{"formula": "NiSnO3", "sg": "R-3", "xc": "WC", "volume [Å³ per atom]": 11}
{"formula": "Co7IrNi2", "sg": "C2/m", "xc": "PET-OMat-S (machine-learned potential)", "volume [Å³ per atom]": 11}
{"formula": "SSeZr", "sg": "P2/m", "case": "isolated sheet, 4L", "xc": "vdW-DF3-opt2", "calculated band gap [eV]": 0.4, "lab value": "bulk SSeZr (alloy, P-3m1): band gap 1.32 eV (optical absorption)"}
{"formula": "ordered Hf0.5Zr0.5V2", "sg": "F-43m", "case": "Ti-on-Hf substitution, substitution level 1/4", "xc": "DFT (r2SCAN)", "lattice constant a [Å]": 7.286, "mean distance from the doped site to its 16 nearest neighbours [Å]": 3.010, "change in volume per atom [%]": -0.922}
{"formula": "Co2Sn4Zn(10-11) slab", "sg": "R-3m", "case": "3.6-Å-thick slab", "xc": "DFT-PBEsol", "work function [eV]": 4.3}
{"formula": "LaY2Pd9", "sg": "P4/mmm", "case": "neutral N interstitial, 24-atom cell, from the pure elements", "xc": "hybrid DFT (HSE06)", "remark": "doubtful: it includes the strain energy of another functional's geometry", "defect formation energy [eV]": 2.1}
{"formula": "Ag2BaSSe3V", "sg": "P1", "xc": "SevenNet-l3i5 (machine-learned potential)", "remark": "doubtful: it relaxed to a cell whose proportions differ from the given one's by over 8%", "transverse speed of sound in a polycrystal [km/s]": 1.460, "elastic Debye temperature [K]": 161.3}
{"formula": "In3Ir2Ti3(10-10) slab", "sg": "P-62m", "case": "6.3-Å-thick slab", "xc": "r2SCAN+SOC", "work function [eV]": 4.3}
{"formula": "Cu4PdY5", "sg": "P4/mmm", "xc": "PET-OMAD-S (machine-learned potential)", "shear modulus (Hill average) [GPa]": 33.29, "Young's modulus (Hill average) [GPa]": 87.09, "elastic constant C11 [GPa]": 115.6, "elastic constant C12 [GPa]": 55.98, "elastic constant C13 [GPa]": 55.59, "elastic constant C33 [GPa]": 115.1}
{"formula": "NbMoSe2Te2", "sg": "P-6m2", "case": "Br substituting for Te, 1 in 8", "xc": "rev-vdW-DF2", "remark": "doubtful: the cell may not be fully relaxed", "density of states within about 0.4 eV of the Fermi level [states/eV per atom]": 0.392}
{"formula": "hexagonal beryllium nitride(10-10) slab", "case": "7.4-Å-thick slab", "xc": "hybrid DFT (HSE06)", "electron affinity [eV]": 1.8}
{"formula": "Ir12ScV3", "sg": "Im-3m", "xc": "PET-OMat-S (machine-learned potential)", "shear modulus (Hill average) [GPa]": 180.4, "Young's modulus (Hill average) [GPa]": 448.0, "highest zone-centre vibration of the computed cell [cm⁻¹]": 267.2, "energy of mixing from VIr3 and ScIr3 in the Pm-3m structure [meV/atom]": -13.20, "Poisson's ratio (Hill average)": 0.242, "longitudinal speed of sound in a polycrystal [km/s]": 5.419}
{"formula": "Ag4Br8CdHg", "sg": "Amm2", "xc": "hybrid DFT (HSE06)", "energy of mixing from Ag2HgBr4 and Ag2CdBr4 in the I-42m structure [meV/atom]": 0.032}
{"formula": "HgS3Te2Zn4", "sg": "Cm", "xc": "HISS", "calculated smallest direct gap [eV]": 1.951}
{"formula": "CdCu2GeSSe3(010) slab", "sg": "Cm", "case": "12.0-Å-thick slab", "xc": "AM05", "electron affinity [eV]": 4.4}
{"formula": "InNiSb", "sg": "F-43m", "xc": "SevenNet-l3i5 (machine-learned potential)", "volume [Å³ per atom]": 21}